DFT results

* Cu3Au-type Cu3Pd: B3LYP energy of formation -0.2 eV/atom
* Pr2Te4O11 [C2/c]: r2SCANh energy of formation -1.9 eV/atom
* GaF3 [R-3c]: r2SCAN+D4 energy of formation -2.9 eV/atom; vs observed: formation enthalpy -278 kcal/mol (single crystal, 298 K)
* hexagonal Ni2P: DFT (PBEsol) energy of formation -0.6 eV/atom; vs observed: formation enthalpy -44 kcal/mol (298 K)
* delta-SnAu [P63/mmc]: rev-vdW-DF2 energy of formation -0.2 eV/atom; vs observed: formation enthalpy -30.5 kJ/mol (hexagonal, 298 K)
* HgTlCl3 [Pnma]: r2SCAN0 energy of formation -1.0 eV/atom
* L12 FePt3 [Pm-3m]: LAK energy of formation -0.3 eV/atom; vs observed: formation enthalpy -82.78 kJ/mol (high-temperature direct synthesis calorimetry)
* Ruddlesden-Popper Sr2TiO4 [I4/mmm]: PBE0 energy of formation -3.2 eV/atom; vs observed: formation enthalpy -2288 kJ/mol (298 K, Kubaschewski's thermochemical tables)
* Tl3AsSe3 [R3m]: vdW-DF-cx energy of formation -0.3 eV/atom
* FeTi [Pm-3m]: AM05 energy of formation -0.4 eV/atom; vs observed: formation enthalpy -45 kJ/mol (298 K, solution calorimetry in liquid Al)
* SbSBr [Pnma]: vdW-DF3-opt2 energy of formation -0.5 eV/atom
* marcasite-type RuP2: hybrid DFT (HSE06) energy of formation -0.8 eV/atom
* beryl (Al2Be3Si6O18): r2SCAN+D4 energy of formation -3.1 eV/atom; vs observed: formation enthalpy -9007 kJ/mol (beryl, 298 K)
* RbSn2Br5 [I4/mcm]: revPBE+D3 energy of formation -1.1 eV/atom
* RbH3Se2O6 [P212121]: r2SCAN+D4 energy of formation -1.1 eV/atom
* InLi [Fd-3m]: PBE0 energy of formation -0.3 eV/atom
* CuCrO2 [R-3m]: r2SCAN+D3 energy of formation -1.8 eV/atom; vs observed: formation enthalpy -670.8 kJ/mol, or -1.738 eV/atom (delafossite 3R, powder, 298 K, third-law analysis of literature emf data with measured heat capacity)
* Tl3CuNb2Se12 [P21/c]: DFT (r2SCAN) energy of formation -0.5 eV/atom
* Ga3CuK2Se6 [C2/c]: hybrid DFT (HSE06) energy of formation -0.9 eV/atom
* Mg3SrSiN4 [I41/a]: BLYP energy of formation -1.0 eV/atom
* CdCl2-type NiCl2 [R-3m], on the r2SCAN+U+rVV10 structure: RPA (remark: from ferromagnetic fcc Ni and Cl₂ molecules) energy of formation -1.0 eV/atom; vs observed: formation enthalpy -305.5 kJ/mol (CdCl2 type)
* ilmenite TiFeO3: DFT (PBE) energy of formation -2.2 eV/atom; vs observed: formation enthalpy -1235.5 kJ/mol, or -2.5609 eV/atom (298 K)
* zero-dimensional perovskite PbCs4Br6 [R-3c]: r2SCAN+D4 energy of formation -1.8 eV/atom
* B2 CdTm: HSEsol energy of formation -0.4 eV/atom